Calculated properties

When GdPdCd (No. 189) is calculated with HSE06, the volume per atom is 22.3 Å³/atom. Measurements on it find a volume of 21.67 Å³/atom (diffraction).
We ran SevenNet-l3i5 (machine-learned potential) on U2N2ICl (P4mm) and found that its volume per atom is 23.1 Å³/atom.
We ran PBEsol on LuHOSe (No. 11) and found that its volume per atom is 15.5 Å³/atom.
We ran CHGNet 0.3.0 (machine-learned potential) on double perovskite calcium magnesium tungstate and found that its volume per atom is 12.1 Å³/atom. Measurements on it find a volume of 11.60 Å³/atom (293 K, diffraction).
We ran PET-OMat-S (machine-learned potential) on ScIn2N3 (No. 71) and found that its volume per atom is 12.6 Å³/atom.
When RbSbTe2 (No. 160) is calculated with PET-MAD-S 1.6 (machine-learned potential), the volume per atom is 38.0 Å³/atom.
When Sc5Fe (No. 2) is calculated with HISS, the volume per atom is 22.0 Å³/atom.
We ran LDA on ZnTe (R-3m) and found that its volume per atom is 26.3 Å³/atom. Experiment gives ZnTe (F-43m) a volume of 28.22 Å³/atom (diffraction).